DFT results

Nb5Pd (#123) was studied in PET-OMAD-S (machine-learned potential), where its enthalpy of formation equals -0.1 eV atom⁻¹.
Within PET-OMat-S (machine-learned potential), Ru2CuAl3 (Cmmm) is found to have an enthalpy of formation of -0.6 eV atom⁻¹.
Pd5Pt5Ru2 (#47) (1/1 SL) was studied in r²SCAN, where its enthalpy of formation equals 0.1 eV atom⁻¹.
Within r²SCAN, V4W2MnFe (Pmm2) (remark: doubtful: the cells may be in different spin or electronic states, so their differences needn't come from the stated change) is found to have an enthalpy of formation of -0.1 eV atom⁻¹.
IrPb2 (Fm-3m) was studied in mBEEF, where its enthalpy of formation equals 0.1 eV atom⁻¹.
KO (#64) was studied in GGA-PBEsol, where its enthalpy of formation equals -1.1 eV atom⁻¹. In experiments on KO (Cmce), the formation enthalpy is -494.1 kJ/mol for K2O2 (298.15 K).
InScSeTe (#6) (1/1 SL) was studied in BEEF-vdW (remark: doubtful: it includes the strain energy of another functional's geometry), where its enthalpy of formation equals -0.8 eV atom⁻¹.
Hf2CuPd (P4mm) (1 + 1 superlattice) was studied in rSCAN, where its enthalpy of formation equals -0.4 eV atom⁻¹.
CoGaMoRh (#123) (2/2 SL) was studied in PET-OMat-S (machine-learned potential), where its enthalpy of formation equals -0.2 eV atom⁻¹.
CrO2 (#160) was studied in RPA@r²SCAN, where its enthalpy of formation equals -1.7 eV atom⁻¹. In experiments on CrO2 (P42/mnm), the formation enthalpy is -598 kJ/mol (298 K).
rutile NbO2 (P42/mnm) was studied in MACE-MPA-0 (machine-learned potential), where its enthalpy of formation equals -2.6 eV atom⁻¹. Experimentally, it has a formation enthalpy of -797 kJ/mol (rutile type).
Within GGA-PBEsol, SiTi2 (#140) is found to have an enthalpy of formation of -0.7 eV atom⁻¹.
Within r²SCAN, CHf2 (#227) is found to have an enthalpy of formation of -0.8 eV atom⁻¹.
AuPt2Zn (#123) was studied in RPA@r²SCAN, where its enthalpy of formation equals -0.3 eV atom⁻¹.
Within PET-OMat-S (machine-learned potential), Nb2SnSiAs2 (P21/m) (2 + 2 superlattice) is found to have an enthalpy of formation of -0.3 eV atom⁻¹.
Ag2AuSn (#156) was studied in PBEsol+D3(BJ) (remark: doubtful: it includes the strain energy of another functional's geometry), where its enthalpy of formation equals 0.1 eV atom⁻¹.
CoSnZn (#38) was studied in SCAN (remark: doubtful: it includes the strain energy of another functional's geometry), where its enthalpy of formation equals 0.0 eV atom⁻¹.
Within LDA, CrHfN2 (#141) is found to have an enthalpy of formation of -1.4 eV atom⁻¹.
CoCuLaSi2 (#129) was studied in r²SCAN, where its enthalpy of formation equals -0.6 eV atom⁻¹.
Within GGA-PBEsol, BW2 (#60) is found to have an enthalpy of formation of -0.1 eV atom⁻¹. As measured, BW2 (tetragonal, I4/mcm) has a formation enthalpy of -66.9 kJ/mol, or -0.231 eV/atom (298 K).
Within PET-OMAD-S (machine-learned potential), CuV5 (#123) is found to have an enthalpy of formation of 0.1 eV atom⁻¹.
Within PET-OMat-S (machine-learned potential), CrN4WZn2 (#156) (2/2 SL) is found to have an enthalpy of formation of -0.2 eV atom⁻¹.
MgO3Ti (#63) was studied in SevenNet-0 (machine-learned potential), where its enthalpy of formation equals -2.9 eV atom⁻¹. As measured, MgO3Ti (R-3) has a formation enthalpy of -1570 kJ/mol, or -3.26 eV/atom (298 K, Kubaschewski's thermochemical tables).
FeNi4Pd (#164) (1/1 SL) was studied in GGA-PBEsol, where its enthalpy of formation equals 0.1 eV atom⁻¹.
Within GGA-PBEsol, Pd2Al (I4/mcm) is found to have an enthalpy of formation of -0.7 eV atom⁻¹.
Within r²SCAN+rVV10, MnNiSeS (Pmm2) (3 + 3 superlattice) is found to have an enthalpy of formation of -0.4 eV atom⁻¹.
LiO2Ta (#194) was studied in HSE, where its enthalpy of formation equals -2.5 eV atom⁻¹.
Within HSE, BiLuO4 (#15) is found to have an enthalpy of formation of -2.0 eV atom⁻¹.
Within SevenNet-l3i5 (machine-learned potential), CrNi4 (#87) is found to have an enthalpy of formation of -0.1 eV atom⁻¹.
CdSe6Zn5 (#146) was studied in r²SCAN, where its enthalpy of formation equals -0.8 eV atom⁻¹.
alpha-Pt2Si was studied in r²SCAN, where its enthalpy of formation equals -0.8 eV atom⁻¹. In experiments on Pt2Si (I4/mmm), the formation enthalpy is -190 kJ/mol (298.15 K, calorimetry).
Al2CuLiS4 (#82) was studied in r²SCAN, where its enthalpy of formation equals -1.2 eV atom⁻¹.